Computed values

chalcopyrite ZnGeAs2 (I-42d), +1.2% biaxial strain in the (110) plane by DFT (r2SCAN) → cell parameter a 5.690 Å, c 11.34 Å, mass density 5.211 g/cm^3, mean nearest-neighbour distance 2.452 Å, shortest Ge nearest-neighbour distance 2.451 Å, d_max from Ge to its first coordination shell 2.463 Å [measured: unstrained ZnGeAs2 (chalcopyrite, I-42d): a = 5.672, c = 11.153 Å (298 K), density 5.32 g/cm³]
rock-salt NaCl (Fm-3m) by DFT (r2SCAN) → mass density 2.227 g/cm^3, mean nearest-neighbour distance 2.793 Å, cell parameter a 5.586 Å, avg. distance from Cl to its 6 NNs 2.793 Å [measured: density 2.163 g/cm³ (cubic, single crystal, 298 K), a = 5.63 Å (NaCl type, 298 K)]
HgGaBr4 (P-1), at 6 GPa by PET-MAD-S 1.6+D3(BJ) (machine-learned potential) (remark: without LO-TO splitting) → ω_max(Γ) 309 cm-1
Ga₂S₂Se (Cc, monoclinic) by rSCAN → theoretical bandgap energy 2.13 eV
Sr₆S₅Se (C2/m, monoclinic) by DFT-PBEsol → vt (polycrystal) 2.932 km s⁻¹, θD^el 321.9 K
Fe₃PdC (Pm3̄m, cubic) by N12 → N(E) within ~0.2 eV of EF 0.933 states/eV per atom, spin polarisation of the electronic states near the Fermi level -67.37 %, largest atomic spin magnetic moment 1.909 μ_B
TiAlCu2 (P4/nmm) by DFT-PBEsol → N(E) within ~0.2 eV of EF 0.594 states/eV per atom, VRH shear modulus G 42.66 GPa, VRH-averaged elastic modulus E 116.2 GPa, single-crystal elastic constant C11 164.6 GPa, single-crystal elastic constant C12 122.0 GPa, single-crystal elastic constant C13 136.0 GPa
V₂In (I4/mmm, tetragonal) by DFT-PBEsol (remark: without LO-TO splitting) → ω_max(Γ) 298 cm-1
Rb₂PdH₆ (Fm3̄m, cubic) by DFT (LDA) (remark: without LO-TO splitting) → ω_max(Γ) 1975 cm-1
c-BAs, uniaxial strain ε = -3% along [001] by PBEsol+D3 → average volume per atom 13.5 Å3/atom [measured: unstrained BAs (F-43m): volume 13.63 Å³/atom (diffraction)]
InAl₄N₂As₃ (I4̄m2, tetragonal) by PET-OMAD-S (machine-learned potential) → ΔHf -0.44 eV atom⁻¹
Cs₄ZnP₂ (R3̄m, rhombohedral) by DFT (LDA) → ΔHf -0.44 eV atom⁻¹
MoCu₆Zn (P4/mmm, tetragonal) by r2SCAN+rVV10 → ΔHf 0.19 eV atom⁻¹
In4P3As (P3m1), +2.4% uniaxial strain along [0001] by DFT-PBEsol (remark: without LO-TO splitting) → ω_max(Γ) 315 cm-1
BaZnOSe (Cmcm, orthorhombic) by TPSS → theoretical bandgap energy 1.95 eV
NbGa (P21/m) by DFT (r2SCAN) → N(E) within ~0.4 eV of EF 0.290 states/eV per atom
Sc₂TiGa (P4/mmm, tetragonal) by hybrid DFT (HSE06) → bulk modulus 84 GPa
Ag₄TiTe₃S (Cm, monoclinic) by TASK → theoretical bandgap energy 1.41 eV
Au3Zn2Al (Cmmm) by DFT-PBEsol (remark: without LO-TO splitting) → ω_max(Γ) 256 cm-1
Pb₃ZnS₃Te (Pm, monoclinic) by hybrid DFT (HSE06) → theoretical bandgap energy 1.75 eV
InGa₂AlAs₄ (I4̄2m, tetragonal) by PET-OMAD-S (machine-learned potential) → average volume per atom 24.1 Å3/atom
Na2AuH5 (I4mm) by PBEsol+D3 → lowest zone-center optical phonon frequency (negative if imaginary) 126.3 cm-1
BaSiO₃ (R3̄m, rhombohedral), uniaxial strain ε = -3% along [11̄00] by rigid-ion Morse (force field) → average volume per atom 12.2 Å3/atom
tetragonal SiS₂, shear strain of +3.38% between the [110] and [001] directions by DFT (r2SCAN) → static dielectric constant 7.1
Mn₄Pd₃Ni (P4/mmm, tetragonal) by DFT-PBEsol → N(E) within ~0.2 eV of EF 0.476 states/eV per atom, spin polarisation of the electronic states near the Fermi level -36.53 %, largest atomic spin magnetic moment 3.943 μ_B
La₂TaNb₃Rh₄ (C222, orthorhombic) by optB86b-vdW (remark: doubtful: it includes the strain energy of another functional's geometry) → ΔHf -0.33 eV atom⁻¹
AgYAl (P6₃/mmc, hexagonal) by HSEsol+SOC → theoretical bandgap energy 0.00 eV
Cd₃PbSe₄ (R3m, rhombohedral), with the lattice vectors of Cd₃HgSe₄ by hybrid DFT (HSE06) → theoretical bandgap energy 1.55 eV
SnGe₂N₄ (Imma, orthorhombic), ε_biax = +1% in the (010) plane by hybrid DFT (HSE06) → theoretical bandgap energy 1.97 eV
BaGa₂Se₂Te₂ (Cccm, orthorhombic) by DFT-PBEsol (remark: without LO-TO splitting) → ω_max(Γ) 258 cm-1
Ta₃VRh₄ (I4/mmm, tetragonal) by DFT (r2SCAN) → average volume per atom 15.1 Å3/atom
Cd₂GeS₄ (I4̄2m, tetragonal) by MACE-MPA-0 (machine-learned potential) (remark: without LO-TO splitting) → ω_max(Γ) 363 cm-1